{"compound": "Al5As2Sb3", "space_group": "Cm", "system": "(010) surface, 6.3 Å film", "method": "HSE06 hybrid DFT", "theoretical band gap [eV]": 0.65}
{"compound": "Sc2IrPt", "space_group": "P4/mmm, #123", "method": "HSE06 hybrid DFT", "theoretical band gap [eV]": 0.00}
{"compound": "ZrRhSb", "space_group": "F-43m", "method": "HSE06 hybrid DFT", "theoretical band gap [eV]": 1.60}
{"compound": "Ta6MnFeIr8", "space_group": "Immm, #71", "method": "PBEsol+DMFT", "theoretical band gap [eV]": 0.00}
{"compound": "Ag3CuAl2", "space_group": "P4mm, #99", "method": "HSE06 hybrid DFT", "theoretical band gap [eV]": 0.00}
{"compound": "Pd4P", "space_group": "I41/a", "system": "(110) surface, 7.2 Å film", "method": "HSE06 hybrid DFT", "theoretical band gap [eV]": 0.00}
{"compound": "Al3P2Sb", "space_group": "Imm2, #44", "method": "HSE06 hybrid DFT", "theoretical band gap [eV]": 1.31}
{"compound": "Al9Ni4Pt2", "space_group": "R3, #146", "method": "r2SCAN meta-GGA", "theoretical band gap [eV]": 0.00}
{"compound": "HgZnSSe(010)", "space_group": "Pm, #6", "system": "slab thickness = 18.1 Å", "method": "DFT-LDA", "theoretical band gap [eV]": 0.67}
{"compound": "Sr5N2S2(010)", "space_group": "C2/m, #12", "system": "slab thickness = 4.9 Å", "method": "HSE06 hybrid DFT", "theoretical band gap [eV]": 1.61}
{"compound": "CsRbNa2Cd2O4", "space_group": "C2, #5", "method": "r2SCAN meta-GGA", "theoretical band gap [eV]": 1.81}
{"compound": "Fe2Co", "space_group": "P-3m1, #164", "method": "PBEsol+DMFT", "theoretical band gap [eV]": 0.00}
{"compound": "BiIn2SbTe6", "space_group": "Pm", "method": "HSE06+D3", "theoretical band gap [eV]": 0.39}
{"compound": "In4Bi(010)", "space_group": "C2/m, #12", "system": "slab thickness = 7.0 Å", "method": "HSE06 hybrid DFT", "theoretical band gap [eV]": 0.00}
{"compound": "Sc6As5Se", "space_group": "C2/m, #12", "method": "r2SCAN meta-GGA", "theoretical band gap [eV]": 0.00}
{"compound": "RhTeBr", "space_group": "R3m, #160", "method": "HISS", "theoretical band gap [eV]": 1.77}
{"compound": "Ba2AuSi(11-20)", "space_group": "R3m, #160", "system": "slab thickness = 8.9 Å", "method": "HSE06 hybrid DFT", "theoretical band gap [eV]": 0.00}
{"compound": "MgIn5O8", "space_group": "F-43m, #216", "method": "HSE06 hybrid DFT", "theoretical band gap [eV]": 0.00}
{"compound": "Hg2ZnO3(100)", "space_group": "Cmc21, #36", "system": "slab thickness = 15.8 Å", "method": "HISS", "theoretical band gap [eV]": 1.42}
{"compound": "La4ZnAl2(10-11)", "space_group": "R-3m, #166", "system": "slab thickness = 4.5 Å", "method": "HSE06 hybrid DFT", "theoretical band gap [eV]": 0.00}
{"compound": "U2Pd2In", "space_group": "P4/mbm, #127", "method": "OFR2", "theoretical band gap [eV]": 0.00, "measured": "band gap 0 eV (a metal, no gap)"}
{"compound": "Ag2PdF4", "system": "thin (010)-oriented layer, film thickness ~9 Å, plane indexed on the ordered lattice, H replacing the outermost F atoms", "method": "HSE06 hybrid DFT", "theoretical band gap [eV]": 2.22}
{"compound": "Nb2WMoC4(11-20)", "space_group": "P3m1, #156", "system": "slab thickness = 7.4 Å", "method": "DFT (PBEsol)", "theoretical band gap [eV]": 0.00}
{"compound": "TmNi2P2", "space_group": "I4/mmm, #139", "method": "vdW-DF-cx+U+SOC", "theoretical band gap [eV]": 0.00}
{"compound": "ordered Si0.25Ge0.75C", "space_group": "Cm, #8", "method": "GFN1-xTB (tight binding)", "theoretical band gap [eV]": 2.83}
{"compound": "BaCa3Zr2Ti2O12", "space_group": "R3m, #160", "method": "HSE06 hybrid DFT", "theoretical band gap [eV]": 4.14}
{"compound": "chromium phosphorus tetrasulfide", "space_group": "C2/m, #12", "system": "freestanding sheet, 2 ML", "method": "HSE06 hybrid DFT", "theoretical band gap [eV]": 2.15, "measured": "bulk CrPS4 (C2/m): optical gap 1.4 eV (optical absorption edge)"}
{"compound": "Hf2ZrC2N(11-20)", "space_group": "P3m1, #156", "system": "slab thickness = 8.1 Å", "method": "HSE06 hybrid DFT", "theoretical band gap [eV]": 0.00}
{"compound": "Y4PdCu2Zn", "system": "thin (11-20)-oriented layer, slab thickness ca. 7 Å, Miller indices {110} in the underlying cubic lattice, Ag substitution at the outermost Cu positions", "method": "DFT-LDA", "theoretical band gap [eV]": 0.00}
{"compound": "BaRh2Sb(11-20)", "space_group": "R-3m, #166", "system": "slab thickness = 6.7 Å", "method": "v2-sregTM", "theoretical band gap [eV]": 0.00}
{"compound": "CdZn3Se2Te2", "space_group": "P3m1", "system": "(11-20) surface, 10.5 Å film", "method": "DFT (PBEsol)", "theoretical band gap [eV]": 1.40}
{"compound": "Mn3Co2", "system": "thin (001)-oriented layer, thickness ≈ 9 Å, indexed as {11-21} in the underlying hexagonal cell, Ni substituted for the outermost Co", "method": "DFT (PBEsol)", "remark": "doubtful", "theoretical band gap [eV]": 0.00}